Simulation summary

TaN (tantalum(III) nitride), (10-10)-oriented film, about 8 Å thick, with Nb for the outermost Ta
functional: DFT (PBEsol)
average nearest-neighbour interatomic distance: 2.075 Å
thickness between the outermost atoms: 5.610 Å
minimum distance d_min from a substitution site to any atom in the rest of the slab: 2.059 Å

Pb3Ge2Si [P3m1]
functional: r2SCAN meta-GGA
DOS near E_F (about ±0.4 eV): 0.140 states/eV per atom

NiAs-type chromium monoselenide (10-10), 6.5 Å film
functional: BLYP
remark: not the ground state; doubtful: it includes the strain energy of another functional's geometry
E_surf: 0.24 J/m^2

BiSeCl (bismuth selenide chloride) [Pnma, no. 62], (001) face, 15.6 Å film
functional: DFT (PBE)
E_surf: 0.07 J/m^2

Pb2HfTiO6 [P4/mmm, no. 123]
functional: DFT (PBEsol)
V/N: 13.0 Å3/atom

NaBiS2 (sodium bismuth disulfide) [R-3m, no. 166], (11-20) face, 4.0 Å film
functional: DFT-LDA
ionization potential: 4.93 eV

orthorhombic zirconium ruthenium phosphide
functional: DFT (PBEsol)
unit cell dimension a: 6.402 Å
unit-cell parameter b: 3.852 Å
cell parameter along the c axis: 7.283 Å
experimental value: a = 6.401, b = 3.868, c = 7.32 Å (on the paper's own axes)

Mg2ZnO3 [P-3m1], N substituting for O (next to 3 Mg and 3 Zn), under +3% of biaxial strain in the (0001) plane ({111} on the underlying cubic axes), 1 in 12
functional: DFT (PBE)
remark: doubtful: it includes the strain energy of another functional's geometry
substitutional energy: 5.06 eV

Mg4ZnO5 (110) [I4/m, no. 87], 9.4 Å film
functional: DFT (PBE)
CBM depth below vacuum: 2.39 eV

CsRbH2 [R-3m, no. 166]
functional: HSE06@PBE
calculated energy band gap: 3.45 eV

PbFCl-type lanthanum oxide chloride (100), 4.1 Å film
functional: HSE06@PBE
ionization potential: 8.05 eV

GeSiCSn [Pm, no. 6], B incorporated on the C sublattice (BC) (next to 3 Si and 1 Sn), 8.33% B
functional: r2SCAN meta-GGA
unit cell dimension a: 6.547 Å
unit-cell parameter b: 3.669 Å
cell parameter along the c axis: 9.190 Å
mean dopant-site bond length (CN = 4): 2.134 Å
relative change in volume per atom: 0.507 %

ZrSe2 (zirconium(IV) selenide), ultrathin sheet
functional: HSE03
calculated energy band gap: 0.89 eV

Ni3Al5 [C2/m, no. 12]
functional: MACE-MPA-0 (machine-learned potential)
incompressibility: 131 GPa

Y3AgAu2Mg3 [Amm2]
functional: r2SCAN+rVV10
DOS near E_F (about ±0.4 eV): 0.778 states/eV per atom

Mo2S3Te [Cm, no. 8]
functional: PET-OMat-S+D3(BJ) (machine-learned potential)
ΔE_f: -0.82 eV/atom

Bi4Sb4S6Te5Se [Pm, no. 6]
functional: r2SCAN+D3(BJ)
average distance between Te and its 3 nearest neighbours: 2.967 Å
average distance between Se and its 3 nearest neighbours: 2.846 Å

beta-trigermanium tetranitride (0001) [P63/m, no. 176], 7.7 Å film
functional: CHGNet 0.3.0+D3(BJ) (machine-learned potential)
E_surf: 1.67 J/m^2

BaTl2 (10-10) [P63/mmc, no. 194], 9.1 Å film
functional: DFT-LDA
remark: doubtful: it includes the strain energy of another functional's geometry
E_surf: 0.98 J/m^2

GaAlN2 [P3m1], (11-20) surface, 6.3 Å film
functional: vdW-DF
CBM depth below vacuum: 3.51 eV

MgZnO2 (10-10) [R-3m, no. 166], 4.3 Å film
functional: PBE+D3(BJ)
E_surf: 2.61 J/m^2

AlBP2 [P-4m2, no. 115]
functional: r2SCAN meta-GGA
highest Gamma-point phonon wavenumber of the calculated cell: 672.7 1/cm

Pt2GeSi (100) [Pmn21, no. 31], 3.7 Å film
functional: DFT (PBE)
work function: 4.84 eV

PtCu (11-20) [P-6m2, no. 187], 8.2 Å film
functional: DFT (PBE)
E_surf: 1.83 J/m^2